Simulation summary

Experimentally, TeO2 (P41212) has a band gap of 3.58 eV (powder, 295 K, diffuse reflectance). Calculations on TeO2 in No. 14 with DFT-HSE06 yield a theoretical energy band gap of 3.2 eV. Calculations on PbIF in P4/nmm with HSE06+D3 yield a formation energy per atom of -1.6 eV/atom.